Calculated properties

When ZnGeAs2 (I-42d) is measured, the band gap is 1.15 eV. r²SCAN predicts that ZnGeAs2 in Aem2 has a calculated VBM–CBM gap of 0.00 eV.